DFT (PBE) predicts that MgZnSe2 (P3m1) (+0.75% uniaxial strain along [11-20]) has a lattice constant a of 4.145 Å, a lattice constant c of 6.776 Å, a density of 4.057 g/cm³, a mean distance to the nearest neighbour of 2.513 Å, a shortest distance from Zn to its first shell of neighbours of 2.486 Å and a longest distance from Zn to its first shell of neighbours of 2.530 Å. DFT (PBE) predicts that TmNiGa4 (Cmcm) has a lattice constant a of 4.083 Å, a lattice constant b of 15.14 Å and a lattice constant c of 6.591 Å. rev-vdW-DF2 gives Ge4SSe3 (Pm) (-1% biaxial strain in the (001) plane) a lattice constant a of 4.329 Å, a lattice constant b of 3.803 Å, a lattice constant c of 10.97 Å, a density of 5.144 g/cm³, a mean distance to the nearest neighbour of 2.538 Å and a shortest distance from Ge to its first shell of neighbours of 2.436 Å. DFT-LDA gives InGa₂N₃ (P3m1) a lattice constant a of 3.257 Å, a lattice constant c of 8.052 Å, a density of 6.652 g/cm³ and a mean distance to the nearest neighbour of 1.949 Å. r2SCAN meta-GGA gives NaMgAs (P4/nmm) a lattice constant a of 4.395 Å, a lattice constant c of 7.107 Å, a density of 2.957 g/cm³, a mean distance to the nearest neighbour of 2.774 Å, a shortest distance from Mg to its first shell of neighbours of 2.679 Å and a longest distance from Mg to its first shell of neighbours of 2.679 Å. When it is measured, a = 4.422, c = 7.138 Å (diffraction). DFT (PBE) predicts that Zn₂BiBr (R3̄m) (at 2 GPa) has a lattice constant a of 4.055 Å, a lattice constant c of 20.58 Å, a density of 7.135 g/cm³, a mean distance to the nearest neighbour of 2.871 Å and a mean distance from the Zn site to its 6 nearest neighbours of 2.903 Å. DFT (PBEsol) gives ScInO₃ (R32) (at 2 GPa) a lattice constant a of 5.382 Å, a lattice constant c of 14.37 Å, a density of 5.743 g/cm³, a mean distance to the nearest neighbour of 2.085 Å, a shortest distance from Sc to its first shell of neighbours of 2.060 Å and a longest distance from Sc to its first shell of neighbours of 2.175 Å. DFT (PBE) predicts that PtNiSi₂ (Pmc2₁) (-4.5% uniaxial strain along [001]) has a lattice constant a of 3.547 Å, a lattice constant b of 5.919 Å, a lattice constant c of 5.164 Å, a density of 9.493 g/cm³, a mean distance to the nearest neighbour of 2.334 Å and a shortest distance from Ni to its first shell of neighbours of 2.317 Å. DFT (PBEsol) predicts that MgZnGeO₄ (Imma) (+1% uniaxial strain along [100]) has a lattice constant a of 5.933 Å, a lattice constant b of 5.897 Å, a lattice constant c of 8.510 Å, a density of 5.049 g/cm³, a mean distance to the nearest neighbour of 1.940 Å and a shortest distance from O to its first shell of neighbours of 1.868 Å. DFT (PBEsol) gives TiMoN₂ (R3̄m) a lattice constant a of 2.979 Å, a lattice constant c of 14.93 Å, a density of 7.460 g/cm³ and a mean distance to the nearest neighbour of 2.103 Å. DFT (PBE) predicts that LaGaAs₂ (P3m1) (at 4 GPa) has a lattice constant a of 4.203 Å, a lattice constant c of 7.573 Å, a density of 5.137 g/cm³, a mean distance to the nearest neighbour of 2.562 Å and a mean distance from the La site to its 4 nearest neighbours of 2.848 Å. PBE+D3(BJ) predicts that W3SnS5Se3 (P3m1) (-3% uniaxial strain along [11-20]) has a lattice constant a of 3.256 Å, a lattice constant c of 25.37 Å, a density of 7.757 g/cm³, a mean distance to the nearest neighbour of 2.490 Å, a shortest distance from W to its first shell of neighbours of 2.414 Å and a longest distance from W to its first shell of neighbours of 2.540 Å.